* CsSnGaF6 (P1): SCAN+rVV10 calculated widest gap near the Fermi level 4.716 eV, calculated gap between filled and empty levels 4.716 eV
* CaAgAsO4 (I-4), neutral Ag-on-As antisite, 28-atom cell: evGW0@PBEsol (remark: doubtful) calculated widest gap near the Fermi level 1.679 eV
* Sr2V2O7 (C2/m): HSE12s calculated widest gap near the Fermi level 5.283 eV, calculated gap between filled and empty levels 5.283 eV; vs expt.: Sr2V2O7 (P-1): band gap 2.97 eV (powder, UV-visible absorption edge)
* CrSe4Te2W2 (P3m1): rVV10 (remark: not the ground state; doubtful) calculated widest gap near the Fermi level 0.624 eV
* HIOPb (C2/m), neutral point defect F_i, 32-atom cell: mBJ (remark: doubtful: the cell, or its vacuum, may be too small for this result) calculated widest gap near the Fermi level 1.893 eV
* NbO5V (Pnma), point defect Zr_Nb, 1 in 4: DFT-PBEsol calculated widest gap near the Fermi level 2.055 eV, calculated gap between filled and empty levels 0.000 eV
* LaLi2Te4Y (P2/m), neutral point defect Y_Li (site 1 of 2), 32-atom cell: DFT-HSE06 calculated widest gap near the Fermi level 1.279 eV, calculated gap between filled and empty levels 0.000 eV
* Cd2SSe (I2_12_12_1), neutral point defect V_Se (site 1 of 2), 32-atom cell: DD-RSH-CAM calculated widest gap near the Fermi level 1.964 eV, calculated gap between filled and empty levels 1.964 eV
* Al2CoS4 (I4_1/amd): HISS (remark: not the ground state) calculated widest gap near the Fermi level 2.771 eV, calculated gap between filled and empty levels 2.771 eV, largest spin moment on one atom 2.615 μB
* CaLu2O4 (Fd-3m), neutral point defect V_Lu, 28-atom cell: DFT (LDA) calculated widest gap near the Fermi level 3.572 eV, calculated gap between filled and empty levels 0.000 eV
* wolframite-type scandium tantalate (P2/c): DFT (LDA) calculated widest gap near the Fermi level 4.076 eV, calculated gap between filled and empty levels 4.076 eV
* Al4P3As (P-4m2): DFT-HSE06 calculated widest gap near the Fermi level 2.062 eV, calculated gap between filled and empty levels 2.062 eV
* F6Mn2Sr (C2/m), point defect Au_Mn, 1 in 8: DFT-PBEsol (remark: not the ground state) calculated widest gap near the Fermi level 1.389 eV, calculated gap between filled and empty levels 0.000 eV
* C5Si3Ti2 (Imm2): DFT-HSE06 calculated widest gap near the Fermi level 1.589 eV, calculated gap between filled and empty levels 1.589 eV
* MgTe3Zn2 (P2_1), point defect Al_Mg, 1 in 4: DFT-HSE06 (remark: doubtful: the run may have ended in a false, metastable or unconverged electronic or spin state) calculated widest gap near the Fermi level 1.978 eV
* Ga4NP3 (Cm), neutral point defect V_P (site 4 of 6), 32-atom cell: DFT-HSE06 calculated widest gap near the Fermi level 0.887 eV, calculated gap between filled and empty levels 0.000 eV
* Ge5Si7 (Pm), point defect Sn_Si (site 3 of 7), 1 in 14: GFN1-xTB (tight binding) calculated widest gap near the Fermi level 0.223 eV, calculated gap between filled and empty levels 0.223 eV
* chalcopyrite zinc silicon phosphide (I-42d), point defect Ti_Si, 1 in 10: HISS calculated widest gap near the Fermi level 2.227 eV, calculated gap between filled and empty levels 2.227 eV; vs expt.: undoped ZnSiP2 (chalcopyrite, I-42d): band gap 2.07 eV
* wurtzstannite copper zinc silicon selenide, point defect In_Cu, 1 in 8: optB88-vdW calculated widest gap near the Fermi level 0.619 eV, calculated gap between filled and empty levels 0.619 eV; vs expt.: undoped Cu2ZnSiSe4 (orthorhombic, wurtzite-derived, Pmn21): band gap 2.2 eV
* Br3ClH2Sc2 (P3m1), point defect S_Br (site 3 of 3), 1 in 12: optB88-vdW (remark: doubtful: the moment doesn't fit the electron count, so bands are partly filled on this k-mesh) calculated widest gap near the Fermi level 2.524 eV, calculated gap between filled and empty levels 0.000 eV
* aluminum monoxycarbide (P-4m2), point defect N_C, 1 in 8: DFT-r2SCAN calculated widest gap near the Fermi level 1.160 eV, calculated gap between filled and empty levels 0.000 eV
* Al3GaN3P (Amm2), neutral point defect Al_Ga, 64-atom cell: DFT-HSE06 calculated widest gap near the Fermi level 0.319 eV, calculated gap between filled and empty levels 0.319 eV
* HgSe4Zn3 (Cm), point defect Al_Hg (site 2 of 2), 25% Al: DFT (LDA) calculated widest gap near the Fermi level 0.487 eV, calculated gap between filled and empty levels 0.000 eV
* RbNaO (P4/nmm), neutral Rb vacancy, 24-atom cell: DD-r²SCANH calculated widest gap near the Fermi level 2.821 eV, calculated gap between filled and empty levels 1.590 eV, net spin moment of the cell 1 μB, largest spin moment on one atom 0.694 μB
* CrF5Sr (C2/c), neutral point defect F_i, 28-atom cell: DFT-r2SCAN calculated widest gap near the Fermi level 2.144 eV, calculated gap between filled and empty levels 0.083 eV
* ilmenite-type zinc metatitanate (R-3): evGW@r²SCAN calculated widest gap near the Fermi level 6.258 eV, calculated gap between filled and empty levels 6.258 eV; vs expt.: band gap 3.1 eV
* indium antimonide (P3m1): r²SCANh calculated widest gap near the Fermi level 0.527 eV, calculated gap between filled and empty levels 0.527 eV; vs expt.: InSb (ZnS type, F-43m): band gap 0.17 eV (298 K)
* Cd4SSe7Zn4 (P3m1), neutral point defect F_i, 48-atom cell: DFT-HSE06 calculated widest gap near the Fermi level 1.601 eV, calculated gap between filled and empty levels 0.000 eV
* BaO (P42/mnm): DD-RSH-CAM calculated widest gap near the Fermi level 4.391 eV, calculated gap between filled and empty levels 4.391 eV; vs expt.: BaO (rocksalt, Fm-3m): band gap 4.0 eV
* Br5Cs2ITh (I4mm), neutral point defect H_i, 36-atom cell: DD-RSH-CAM calculated widest gap near the Fermi level 5.898 eV, calculated gap between filled and empty levels 5.898 eV, net spin moment of the cell 1 μB, largest spin moment on one atom 0.869 μB
* palladium(II) chloride, neutral point defect Pd_Cl in a sheet, 36-atom cell: r²SCAN+rVV10 calculated widest gap near the Fermi level 0.506 eV, calculated gap between filled and empty levels 0.506 eV
* CsNO2 (P3121), Rb substituting for Cs, 1 in 9: PBE0 calculated widest gap near the Fermi level 5.075 eV, calculated gap between filled and empty levels 5.075 eV